Task: estimate the r2SCAN+D3(BJ) result for an atomically thin sheet of WSSe in Cm (thickness of 3 layers) (remark: doubtful).
Answer: electron affinity 3.98 eV

Q: What does PET-MAD-S 1.6 (machine-learned potential) give for the (010) surface of RuIrGe2 in Pmn21 (5.9 Å film)?
A: The surface energy is 2.25 J/m2.

Q: What does DFT (PBE) give for neutral F at an interstitial site in ZnSiSb2 in R3m (simulation box of 28 atoms)?
A: The largest shift of a host atom is 1.256 Å.

Task: estimate the DFT (r2SCAN) result for cubic perovskite CsPbI3.
Answer: volume 50.9 Å³/atom
In the lab, CsPbI3 (Pnma) shows a volume of 44.51 Å³/atom (295 K, diffraction).

Task: estimate the DFT (PBEsol) result for a neutral As vacancy (next to 3 Al and 1 Ga) in CuPt-ordered GaAlAs2 in R3m (64-atom cell).
Answer: calculated widest gap near the Fermi level 0.677 eV and calculated gap between filled and empty levels 0.000 eV

Q: What does DFT (PBE) give for Mo2S2SeTe in Pm?
A: The calculated smallest direct gap is 1.069 eV.

Q: What does r2SCAN+rVV10 give for the (100) surface of CrMnB8 in C2/m (film thickness 5.4 Å)?
A: The net moment is 0.28 μB/atom.

Q: What does SCAN give for Ta2Nb4N3 in C2/m?
A: The density of states within about 0.4 eV of the Fermi level is 0.375 states/eV per atom.

Task: estimate the DFT (PBEsol) result for InGa2As3 in Cm.
Answer: energy of formation -0.26 eV/atom

Q: What does DFT-LDA give for Nb3CN2 in Amm2 (remark: doubtful: the average over energy may be far from the value at the Fermi level itself, and can even change the other way)?
A: The density of states within about 0.4 eV of the Fermi level is 0.416 states/eV per atom.

Task: estimate the HSE06@PBE result for the (110) surface of NaC in I41/acd (7.2 Å film).
Answer: calculated smallest direct gap 4.586 eV

Task: estimate the PBE0@PBE result for BeZn2S2Se in Imm2.
Answer: calculated smallest direct gap 4.429 eV

Q: What does DFT (r2SCAN) give for the (11-20) surface of O3-KCrS2 (film thickness 3.6 Å)?
A: The largest spin moment on one atom is 3.088 μB.

Task: estimate the DFT (PBE) result for the (001) surface of NiCu4 in C2/m (film thickness 10.9 Å).
Answer: work function 4.46 eV

Q: What does DFT (PBE) give for the (110) surface of zinc-blende HgTe (film thickness 4.7 Å)?
A: The mean distance to the nearest neighbour is 2.789 Å, the distance between the film's outermost nuclei is 2.840 Å and the shortest distance between two atoms is 2.789 Å.

Q: What does DFT (PBE) give for Pb2SeTe in R-3m?
A: The lattice constant a is 4.519 Å and the lattice constant c is 44.29 Å.

Task: estimate the DFT (PBEsol) result for Ru4AlGe3 in Im-3m (remark: doubtful: it includes the strain energy of another functional's geometry).
Answer: energy of mixing from RuGe and RuAl in the Pm-3m structure -26.22 meV/atom

Q: What does SevenNet-l3i5 (machine-learned potential) give for Mo3CrN4 in P-3m1?
A: The shear modulus (Hill average) is 55.08 GPa, the Young's modulus (Hill average) is 156.9 GPa, the elastic constant C11 is 471.6 GPa, the elastic constant C12 is 281.6 GPa, the elastic constant C13 is 243.7 GPa and the elastic constant C33 is 664.4 GPa.

Task: estimate the DFT (PBE) result for the (110) surface of MnCuInAl in P4mm (film thickness 4.2 Å).
Answer: surface energy 0.97 J/m2

Q: What does PBE+D3(BJ) give for ordered W0.75Mo0.25Te2 in Pm?
A: The energy of formation is -0.12 eV/atom.

Task: estimate the DFT (PBEsol) result for a neutral vacant Si site (next to 3 Mo, 5 Si and 2 W) in W2MoSi6 in Fmmm (27-atom simulation cell, with respect to the elemental phases).
Answer: defect formation energy 3.03 eV

Task: estimate the DFT (PBE) result for a neutral Nb vacancy in Ti2TaNbC4 in P2/m (32-atom cell).
Answer: density of states within about 0.4 eV of the Fermi level 0.281 states/eV per atom

Task: estimate the DFT (PBE) result for the (11-20) surface of LiNbS3 in R3c (film thickness 6.3 Å).
Answer: calculated band gap 1.14 eV

Q: What does DFT (PBEsol) give for a neutral vacant O site (4-fold site) in monoclinic LaNbO4 (simulation box of 24 atoms)?
A: The largest shift of a host atom is 0.129 Å.

Q: What does DFT (PBEsol) give for CdAlGaSe4 in I-4?
A: The static permittivity is 10.2.

Task: estimate the DFT-LDA result for the (101) surface of beta-Cu2HgI4 (film thickness 16.7 Å).
Answer: ionization energy 5.53 eV

Q: What does BLYP+D3 give for the (11-20) surface of GeSiC2 in R3m (6.3 Å film, hydrogen-capped)?
A: The electron affinity is 1.78 eV.

Task: estimate the rev-vdW-DF2 result for ZrHfBr4Cl2 in C2/m.
Answer: volume 28.7 Å³/atom

Q: What does WC give for Sn2SiGe3 in P3m1?
A: The density of states within about 0.4 eV of the Fermi level is 0.092 states/eV per atom.

Q: What does optB86b-vdW give for 2H-WTe2?
A: The volume is 25.4 Å³/atom.

Q: What does HSE06@PBE give for a sheet of 3R-MoSe2 in R3m (3 layers) (remark: doubtful)?
A: The electron affinity is 3.60 eV.

Task: estimate the DFT (r2SCAN) result for In incorporated on the Mg sublattice in ordered Mg0.5Zn0.5O in P4/mmm (1-in-8 replacement).
Answer: lattice constant a 3.038 Å, lattice constant c 4.298 Å, mean distance from the doped site to its 6 nearest neighbours 2.197 Å and change in volume per atom 4.153 %